Calculated properties

HSE06 hybrid DFT gives monoclinic BaSiN2O8 (space group C2/m, monoclinic) a calculated minimum direct band gap of 6.120 eV.
optB88-vdW gives Ca2NiN2 (space group C2/m) (+1% uniaxial strain along [010], other dimensions held) a calculated band-gap energy of 0.0 eV.
DFT (PBEsol) predicts that trigonal BaIrPtO6 (space group P312, trigonal) (biaxially strained by +0.5% in the (0001) plane) (remark: doubtful) has a ΔE vs. the undeformed cell of 0.492 meV per atom and an average in-plane stress (tensile positive) of 1.177 GPa.
HSE06 hybrid DFT predicts that Ca2TiO3F2 (space group P4/nmm) has a ρ of 3.454 g cm⁻³, a mean nearest-neighbor separation of 2.069 Å, a unit-cell edge length a of 3.690 Å, a lattice constant c of 15.12 Å and an average Ca-site bond length (first coordination sphere) of 2.441 Å.
As measured, unstrained VPO5 (Pnma) has a volume of 11.87 Å³/atom (diffraction). vdW-DF3-opt1 predicts that delta-oxovanadium(V) phosphate ([001] axis strained uniaxially by +2%) has a cell volume per atom of 12 Å³ per atom.
r2SCAN meta-GGA predicts that tetragonal CuSiP2 (space group I-42d, tetragonal) ([100] axis strained uniaxially by -2.4%) has a calculated band-gap energy of 0.0 eV.
MS0 gives AgPd5AlGa (space group I4mm) (on the lattice of MgPd5AlGa) a DOS within ~0.2 eV of EF of 0.368 states/eV per atom.
Experiment gives TiN (cubic, Fm-3m) a formation enthalpy of -338 kJ/mol (298 K). r2SCAN meta-GGA predicts that hexagonal titanium(III) nitride (space group P63/mmc, hexagonal) has a formation energy of -1.7 eV per atom.
LAK gives BaTa4S6 (space group P4/mmm) a DOS within ~0.4 eV of EF of 0.250 states/eV per atom.
As measured, unstrained NiP2 (C2/c) has an optical gap of 0.73 eV (298 K). HSE06 hybrid DFT gives cubic nickel diphosphide (space group Pa-3, cubic) (fixed PtP2 cell) a calculated band-gap energy of 0.0 eV.
DFT (PBEsol) gives Mn2PdNiSb2 (space group R3m) a magnetization M of 1.3 Bohr magnetons per atom.
HSE06 hybrid DFT gives orthorhombic ordered Zn0.25Hg0.75Te (space group Amm2, orthorhombic) a calculated band-gap energy of 0.3 eV.
r2SCAN meta-GGA gives tetragonal RhCo4Ga5 (space group P4/mmm, tetragonal) (remark: doubtful) a formation energy of -0.3 eV per atom.
DFT (PBEsol) gives Cs2PdHgBr6 (space group I4/mmm) (-3% uniaxial strain along [100]) a cell volume per atom of 33 Å³ per atom.
HSE06 hybrid DFT predicts that monoclinic YbPt5 (space group Cm, monoclinic) (biaxially strained by -1% in the (001) plane) has a DOS within ~0.2 eV of EF of 0.811 states/eV per atom.
MACE-MPA-0 (machine-learned potential) gives K2InBiCl6 (space group R3) a formation energy of -1.5 eV per atom.
DFT (PBEsol) predicts that tetragonal Cd4Ag4Bi3Sb (space group I4mm, tetragonal) has a cell volume per atom of 23 Å³ per atom.
DFT (PBEsol) predicts that monoclinic VAu (space group P21/m, monoclinic) (remark: doubtful) has a DOS within ~0.2 eV of EF of 0.778 states/eV per atom and an average Fermi velocity of 3.191 10⁵ m/s.
DFT-LDA gives tetragonal TaTiMoPd (space group P4mm, tetragonal) ([100], [001] shear strain component = +1.5%) a DOS within ~0.2 eV of EF of 0.768 states/eV per atom, an average Fermi velocity of 3.553 10⁵ m/s, a ΔE vs. the undeformed cell of 0.742 meV per atom and a shear stress of 0.995 GPa.
r2SCAN+rVV10 gives tetragonal Ta8In (space group I4/mmm, tetragonal) a DOS within ~0.2 eV of EF of 0.908 states/eV per atom.
Stillinger-Weber (force field) gives tetragonal ordered HgS0.25Se0.25Te0.5 (space group I-4, tetragonal) (biaxially strained by +1.6% in the (100) plane) a cell volume per atom of 30 Å³ per atom.
r2SCAN0 predicts that monoclinic Cd5Be3S7Te (space group Cm, monoclinic) ([010] axis strained uniaxially by -1%) has a calculated minimum direct band gap of 3.255 eV.
PET-OMat-S (machine-learned potential) gives tetragonal Nb4Re (space group I4/m, tetragonal) a Hill shear modulus of 51.59 GPa, a modulus of elasticity (Hill average) of 142.6 GPa, an elastic modulus C11 of 269.9 GPa, an elastic modulus C12 of 174.6 GPa, an elastic modulus C13 of 153.5 GPa and an elastic modulus C33 of 315.1 GPa.
DFT-LDA predicts that triclinic NbPtAg3Pd (space group P1, triclinic) (remark: doubtful: it includes the strain energy of another functional's geometry) has an energy per atom referenced to the Pm atomic arrangement of -3.203 meV per atom.